- Sc2SbBi [P63/mmc], at 2 GPa: PBEsol mean density of states in a window of roughly ±0.2 eV centred on E$_F$ 0.240 states/eV per atom
- ZrSeH$_2$ [R3m, No. 160]: HSE06 ΔH$_f$ -0.92 eV atom⁻¹
- SnHg$_3$S$_4$ [P$\bar{4}$3m, No. 215]: PBEsol frequency of the lowest Γ-point optical mode (negative values denote imaginary frequencies) 19.19 cm-1, linear birefringence (e-ray index minus o-ray index) 0.000
- V$_2$Co$_3$ [I4/mmm, No. 139], 16 GPa: MS-B86bl mean density of states in a window of roughly ±0.2 eV centred on E$_F$ 0.741 states/eV per atom, near-E$_F$ spin polarization -9.39 %, largest local magnetic moment (spin contribution) 1.303 Bohr magnetons
- Sr$_3$CaCl$_8$ [Pm$\bar{3}$m, No. 221]: PET-OMat-S (machine-learned potential) volume per atom 28.2 A^3/atom
- HfNb$_3$CN$_2$ [Imm2, No. 44]: PBEsol computed bandgap 0.00 eV
- Sn$_3$SbO$_4$F$_3$ [R3, No. 146]: DD-r2SCANH computed minimum vertical band gap 4.988 eV
- InAl$_4$N$_5$ [R$\bar{3}$m, No. 166], (0001) biaxial strain, ε$_∥$ = +1.6%, ε$_⊥$ = 0: PBEsol elastic strain energy 8.965 meV atom⁻¹, average in-plane stress (tensile positive) 9.584 GPa
- Zr$_6$Ti$_4$CuAg [I4/mmm, No. 139]: HISS volume per atom 20.0 A^3/atom
- YZnSn2 [P4/nmm], +1% biaxial strain in the (001) plane, other dimensions held: r2SCAN frequency of the lowest Γ-point optical mode (negative values denote imaginary frequencies) 46.61 cm-1
- V$_6$CN$_5$ [Amm2, No. 38]: N12 volume per atom 9.0 A^3/atom
- Hf$_2$ZrCuN [P4/mmm, No. 123], lattice parameters set to Hf$_2$ZrAgN values: r2SCAN average nearest-neighbor distance ⟨d$_{NN}$⟩ 2.391 Å, average distance from the Cu site to its 12 nearest neighbors 3.129 Å
- InAlP$_2$ [P$\bar{4}$m2, No. 115], 2 GPa: DD-r2SCANH computed minimum vertical band gap 2.315 eV [lab value: Al0.5In0.5P (alloy, F-43m): smallest direct gap = 2.69 eV (film, 5 K)]
- phi-AgIn$_2$, under biaxial strain of -4.5% in the (110) plane: r2SCAN frequency of the lowest Γ-point optical mode (negative values denote imaginary frequencies) 43.71 cm-1
- InAl2PAs2 [I-4m2], at 1 GPa: LDA volume per atom 22.7 A^3/atom
- W$_3$MoS$_4$O$_4$ [Pm, No. 6]: r2SCAN+D3(BJ) frequency of the lowest Γ-point optical mode (negative values denote imaginary frequencies) 19.07 cm-1
- weberite-type La$_3$TaO$_7$, ε_[100] = -0.5%, uniaxial: evGW0@r2SCAN computed minimum vertical band gap 5.729 eV [lab value: unstrained La3TaO7 (orthorhombic weberite, Cmcm): band gap = 4.6 eV]
- CaBiSe$_3$ [C2/m, No. 12]: PET-OMAD-S (machine-learned potential) ΔH$_f$ -0.85 eV atom⁻¹
- FeAu$_2$Rh [I$\bar{4}$m2, No. 119], 4 GPa: WC computed bandgap 0.00 eV
- CsNaPdH2 [I4mm], +1.5% biaxial strain in the (001) plane: LDA elastic strain energy 1.233 meV atom⁻¹, average in-plane stress (tensile positive) 0.635 GPa
- Al3B2P5 [R3m]: LDA effective mass of electrons 0.35 mₑ
- Be4CdS5 [I-4m2]: TASK (remark: doubtful) hole effective mass (harmonic mean over directions) 0.681 mₑ
- MgIrGa [I4mm, No. 107], under biaxial strain of +2% in the (001) plane: PET-OMat-S (machine-learned potential) volume per atom 15.7 A^3/atom
- LaLuNb$_2$O$_8$ [Cm, No. 8], (001) biaxial strain, ε$_∥$ = +2%, ε$_⊥$ = 0: r2SCAN+rVV10 computed bandgap 3.17 eV